Simulation summary

zirconium platinum germanide ZrPt2Ge3 in I4/mmm by PET-OMat-S (machine-learned potential) → volume 18.4 Å³/atom
Mn2Ge in P63/mmc, +0.75% biaxial strain in the (0001) plane by CHGNet 0.3.0 (machine-learned potential) → volume 13.1 Å³/atom
Cs2CuCl3Br in I4mm by WC → volume 29.4 Å³/atom
U4B3C5 in Pmm2, +3.6% uniaxial strain along [100] by GGA-PBEsol → volume 11.5 Å³/atom
CdAlInS2Te2 in C2 by r²SCAN → volume 29.7 Å³/atom
D03 Cu3Al, -1.5% biaxial strain in the (110) plane by GGA-PBEsol → volume 11.8 Å³/atom
MgZn7O8 in Cm by r²SCAN → volume 11.9 Å³/atom
rubidium hafnium selenide Rb4HfSe4 in I-42m by HSE → volume 51.1 Å³/atom
chromium silver selenide Cr2AgSe4 in Fd-3m, spins parallel by r²SCAN → volume 21.7 Å³/atom
Ti4TaAl5 intermetallic in P4/mmm, -1.6% biaxial strain in the (001) plane by EAM (force field) (remark: doubtful: it relaxed to a cell whose proportions differ from the given one's by over 8%) → volume 17.3 Å³/atom
strontium bismuth bromide Sr4BiBr5 in C2/m by r²SCAN → volume 39.1 Å³/atom
RuInSe4 in P21/c by r²SCAN → volume 22.0 Å³/atom
iron silver oxide FeAgO4 in I-4, -0.8% biaxial strain in the (100) plane by GGA-PBEsol → volume 14.0 Å³/atom
Co2Au6Ni in Fmmm by GGA-PBEsol → volume 14.9 Å³/atom
barium palladium oxide Ba2Pd3O5 in Cmmm, at 15 GPa by MACE-MPA-0 (machine-learned potential) → volume 14.4 Å³/atom
manganese sulfide MnS in P6_3/mmc by MACE-MPA-0 (machine-learned potential) → volume 16.9 Å³/atom [experimental value: MnS (F-43m): volume = 21.95 Å³/atom (diffraction)]